DFT results

formula & space group & system & functional & remark & result & experimental value \\
\hline
AgCNS & #58 & Ge$_{\mathrm{N}}$ center, 1 in 8 & DD-RSH-CAM & doubtful & calculated largest E$_{g}$ near the Fermi energy 2.326 eV & AgCNS (C2/c): band gap 3.4 eV (powder, nanostructure, diffuse reflectance) \\
BaHfP2 & R-3m & (11-20) surface, 7.8 Å film & r²SCAN & - & ionisation energy 3.42 eV & - \\
SrAl intermetallic & #63 & - & PBEsol & - & mean density of states in a window of roughly ±0.4 eV centred on E$_{F}$ 0.747 states/eV per atom & - \\
magnesium lanthanum germanide Mg$_{3}$La$_{4}$Ge & #123 & Pb$_{\mathrm{Mg}}$ center (14-fold site), 1 in 12 & mBEEF & doubtful: it includes the strain energy of another functional's geometry & ΔE$_{sub}$ -1.41 eV & - \\